When Al<sub>3</sub>PAs<sub>2</sub> (Imm2) is calculated with PET-OMat-S (machine-learned potential), the formation energy is -0.53 eV atom⁻¹.
When ordered Cs<sub>0.5</sub>K<sub>2.5</sub>Bi (P3m1) is calculated with r²SCAN, the lowest zone-center optical phonon frequency (negative if imaginary) is 25.90 cm-1.
When RuSrTeO<sub>6</sub> (P312) (at p = 5 GPa) is calculated with HSE06 (remark: without LO-TO splitting), the highest phonon wavenumber at q = 0 (without LO–TO splitting) is 717 cm-1.
We ran HSE06 on B<sub>4</sub>P<sub>2</sub>NSb (P-4m2) (remark: doubtful) and found that its calculated energy gap is 0.31 eV.
When Mg4CdS5 (R3m) (on the lattice of Mg4CdSe5) is calculated with PBE0+SOC, the calculated minimum direct energy gap is 3.541 eV.
When V<sub>4</sub>N<sub>2</sub>AsSb (P-6m2) (same cell size and shape as Ti<sub>4</sub>N<sub>2</sub>AsSb) is calculated with r²SCAN, the average nearest-neighbour interatomic distance is 2.255 Å and the mean V-site bond distance (CN = 3) is 2.077 Å.
We ran HSE06 on ordered Sn<sub>0.5</sub>Ge<sub>0.5</sub>As (I-42d) (same cell size and shape as ZnGeAs<sub>2</sub>) and found that its calculated energy gap is 0.00 eV.
When YIn2S3 (P-3m1) is calculated with PET-OMat-S (machine-learned potential), the B<sub>0</sub> is 45 GPa.
When Hf2MnRh (P4/mmm) is calculated with PET-OMAD-S (machine-learned potential), the C44 is 64.08 GPa, the Poisson's ratio (Hill) is 0.317, the longitudinal acoustic velocity (polycrystalline average) is 4.501 km/s, the transverse elastic wave velocity in the polycrystal is 2.328 km/s and the Debye temperature from elastic constants is 308.5 K.
When MgBe4S2Se3 (Imm2) is calculated with r²SCAN, the formation energy is -1.10 eV atom⁻¹.
When AuAlS2 (R-3m) is calculated with HSE06+D3(BJ), the calculated minimum direct energy gap is 3.031 eV and the directional harmonic mean hole mass ⟨1/m<sub>h</sub>*⟩⁻¹ is 0.575 m_e.
When chalcopyrite MgSiP2 (I-42d) is calculated with LDA, the calculated energy gap is 1.21 eV. As measured, it has a band gap of 2.34 eV (chalcopyrite, UV-vis-NIR transmittance).